Calculated properties

- SrBPO5 in P3221, on the lattice of BaBPO5: hybrid DFT (HSE06) theoretical band gap Eg 6.92 eV
- Fe1 Ga2 Ni1 in #123: DFT (LDA) D(E) averaged from about 0.2 eV below to about 0.2 eV above EF 0.532 states/eV per atom, average vF 3.331 10⁵ m/s
- C14H16N2O6 in #2: r²SCAN+D3(BJ) atomic volume 8.5 Å^3/atom [lab value: volume = 9.51 Å³/atom (298 K, diffraction)]
- Ti4AuAsC2 in P-6m2: DFT (r2SCAN) D(E) averaged from about 0.2 eV below to about 0.2 eV above EF 0.672 states/eV per atom
- AGSe in #156, lattice fixed to that of AgGaS2: hybrid DFT (HSE06) theoretical direct band gap 1.401 eV [lab value: unstrained AgGaSe2 (I-42d): band gap = 1.8 eV (powder, optical band gap)]
- O6 Ru2 Sr1 in #162: DFT (LDA) atomic volume 13.0 Å^3/atom
- zinc sulphide in #186, [11-20] axis strained uniaxially by -1.2%: DFT (r2SCAN) electron effective mass 0.20 m0 [lab value: unstrained ZnS (phase not stated): electron mass = 0.28 m_e (at Γ)]
- C6H12N3OP in #160, external pressure of 8 GPa: rVV10 directionally averaged hole effective mass (harmonic mean) 1.956 m0
- AuPd4NiSn2 in Amm2: DFT (PBEsol) formation enthalpy -0.37 eV per atom
- Tl2RuCl2Br4 in C2/m, -0.75% biaxial strain in the (010) plane: SevenNet-l3i5 (machine-learned potential) atomic volume 30.6 Å^3/atom
- Al1 Co5 Ga4 in #123: PET-OMat-S (machine-learned potential) shear modulus (VRH average) 66.06 GPa, modulus of elasticity (Hill average) 175.7 GPa, elastic modulus C11 211.9 GPa, elastic modulus C12 152.7 GPa, elastic modulus C13 150.3 GPa, elastic modulus C33 215.6 GPa
- In3GaN4 in Pm-3m: hybrid DFT (HSE06) theoretical band gap Eg 0.00 eV